DFT results

| formula | space group | method | C$_{33}$ [GPa] | C$_{44}$ [GPa] | C$_{66}$ [GPa] | measured |
|---|---|---|---|---|---|---|
| rutile-type zinc fluoride | - | rev-vdW-DF2 | 188 | 33.7 | 78.6 | C33 192.2 GPa, C44 39.5 GPa, C66 80.7 GPa |
| fcc nickel | - | DFT-LDA | 350 | 159 | 159 | C44 124 GPa (cubic, single crystal, 298 K, adiabatic) |
| spinel zinc chromite | - | vdW-DF2 | 235 | 78.8 | 78.8 | - |
| dhcp lanthanum | P6$_3$/mmc, #194 | rev-vdW-DF2 | 58.3 | 15.5 | 16.8 | - |
| phenacite (beryllium silicate) | - | LAK | 405 | 95.0 | 99.1 | C33 391 GPa (phenacite, single crystal, 298 K), C44 91.4 GPa (phenacite, single crystal, 298 K) |
| rock-salt BaO | Fm-3m | optB88-vdW | 134 | 34.6 | 34.6 | C44 34 GPa (NaCl structure) |
| γ-copper(I) iodide | - | r2SCAN+rVV10 | 59.2 | 22.5 | 22.5 | C44 18.2 GPa (sphalerite) |
| α-quartz-type gallium arsenate | P3$_1$21, #152 | vdW-DF3-opt2 | 97.1 | 25.6 | 15.3 | C33 103.5 GPa (single crystal, Brillouin spectroscopy), C44 30.7 GPa (single crystal, Brillouin spectroscopy), C66 19.1 GPa (by Brillouin spectroscopy, on a single crystal) |
| zinc-blende BP | F-43m | r2SCAN0 | 379 | 207 | 207 | C44 160 GPa (293 K) |
| zinc-blende CdSe | F-43m | r2SCAN+rVV10 | 64.6 | 21.6 | 21.6 | - |
| rock-salt RbF | Fm-3m | BEEF-vdW | 43.5 | 9.8 | 9.8 | C44 9.6 GPa (rocksalt, low-temperature limit) |
| wurtzite AlN | P63mc | rVV10 | 363 | 113 | 127 | C33 390 GPa, C44 125 GPa, C66 135 GPa (wurtzite, 300 K, from (C11-C12)/2) |